Computed values

Zn<sub>2</sub>P<sub>2</sub>SeS<sub>5</sub>(001) surface [P2<sub>1</sub>/m] (against: water) was studied in r2SCAN+rVV10, where its semilocal ionization energy equals 6.06 eV and its CBM depth below vacuum (semi-local functional) equals 3.66 eV.
ZrS<sub>2</sub>Cl<sub>2</sub> [P2<sub>1</sub>/c] was studied in HSE06+D3, where its calculated band-gap energy equals 2.19 eV.
Within r2SCAN+U, Na<sub>3</sub>MoO<sub>4</sub>Cl [P4/nmm] is found to have a volume of 16.4 Å³/atom. Measurements on it find a volume of 16.66 Å³/atom (296 K, diffraction).
Ba<sub>2</sub>ScInO<sub>5</sub> [P4/nmm] was studied in r²SCAN, where its calculated band-gap energy equals 2.36 eV.
K4Li2BiSb [Pmma] was studied in HSE06+D3, where its net magnetic moment μ equals 0.00 μB per atom.
BaAl2 [Imma] was studied in PBE, where its formation enthalpy equals -0.25 eV/atom.
neptunium trioxide (NpO<sub>3</sub>) [I4/mcm] was studied in r²SCAN, where its volume equals 17.9 Å³/atom.
CsCl-type osmium monosilicide(100) surface was studied in PBE, where its work function equals 4.55 eV.
Within PBE, Ba2GeSi [Pmmn] is found to have a net magnetic moment μ of 0.00 μB per atom.
TiN: the TiN(001) surface with 1 O and 2 H added, and 1 Ti removed, structure da1e3b was studied in r²SCAN, where its energy referenced to the starting point equals -1.53 eV.
Na<sub>2</sub>PtO<sub>2</sub>(001) surface [Immm] was studied in r²SCAN, where its surface energy γ equals 0.84 J m⁻².
ZrCoBi [F-43m] was studied in r²SCAN, where its volume equals 19.7 Å³/atom.